crystal & space group & case & lab value & functional & result \\
\hline
Pb₄Sb₂S₅Te₂ & R-3m & - & - & rev-vdW-DF2 & formation energy -0.49 eV/atom \\
Cs2LiInCl6 & P4/mmm & +3.6% uniaxial strain along [110] & unstrained Cs2LiInCl6 (R-3m): volume = 28.02 Å³/atom (diffraction) & PET-MAD-S 1.6+D3(BJ) (machine-learned potential) & volume 28.2 Å³/atom \\